{"compound": "B2 TiZn", "method": "PBE", "remark": "without LO-TO splitting", "top zone-centre optical mode [cm⁻¹]": 222}
{"compound": "ordered Si0.5Ge0.5", "space_group": "R-3m, No. 166", "system": "-0.5% (0001) biaxial strain", "method": "GFN1-xTB (tight binding)", "remark": "without LO-TO splitting", "top zone-centre optical mode [cm⁻¹]": 389, "experiment": "Si0.5Ge0.5 (diamond-type random alloy, Fd-3m): highest zone-centre phonon 490 cm⁻¹ (film, 300 K, Raman scattering)"}
{"compound": "Nb3Cr2N5", "space_group": "C2/m, No. 12", "method": "PBE", "remark": "without LO-TO splitting", "top zone-centre optical mode [cm⁻¹]": 563}
{"compound": "TaNbW2As8", "space_group": "Cm", "method": "PET-MAD-S 1.6 (machine-learned potential)", "remark": "without LO-TO splitting", "top zone-centre optical mode [cm⁻¹]": 272}
{"compound": "cubic barium zirconium oxide", "system": "+4.5% (001) biaxial strain", "method": "MACE-MPA-0 (machine-learned potential)", "remark": "without LO-TO splitting", "top zone-centre optical mode [cm⁻¹]": 505, "experiment": "unstrained BaZrO3 (cubic perovskite, Pm-3m): highest zone-centre phonon 516 cm⁻¹ (single crystal, infrared reflectivity with Kramers-Kronig analysis)"}
{"compound": "HgZnTe2", "space_group": "R3m", "system": "+3% biaxial strain in the (0001) plane", "method": "rev-vdW-DF2", "remark": "without LO-TO splitting", "top zone-centre optical mode [cm⁻¹]": 172}
{"compound": "InGaAlAs3", "space_group": "P3m1, No. 156", "system": "under uniaxial strain of +0.75% in the [11-20] direction", "method": "SevenNet-0 (machine-learned potential)", "remark": "without LO-TO splitting", "top zone-centre optical mode [cm⁻¹]": 289}
{"compound": "matlockite-type SrFCl", "space_group": "P4/nmm", "system": "+3% uniaxial strain along [100], other dimensions held", "method": "PBEsol", "remark": "without LO-TO splitting", "top zone-centre optical mode [cm⁻¹]": 300}
{"compound": "2H-zinc monoselenide", "method": "PBEsol", "remark": "without LO-TO splitting", "top zone-centre optical mode [cm⁻¹]": 214, "experiment": "ZnSe (zinc blende, F-43m): highest zone-centre phonon 205 cm⁻¹ (powder, 300 K, Raman scattering)"}
{"compound": "ordered CdS0.6Te0.4", "space_group": "R3m, No. 160", "method": "r²SCAN", "remark": "without LO-TO splitting", "top zone-centre optical mode [cm⁻¹]": 287}
{"compound": "NbMoV2O8", "space_group": "Pmmm, No. 47", "method": "MACE-MPA-0 (machine-learned potential)", "remark": "without LO-TO splitting", "top zone-centre optical mode [cm⁻¹]": 716}
{"compound": "hcp copper", "method": "PBEsol", "remark": "without LO-TO splitting", "top zone-centre optical mode [cm⁻¹]": 261}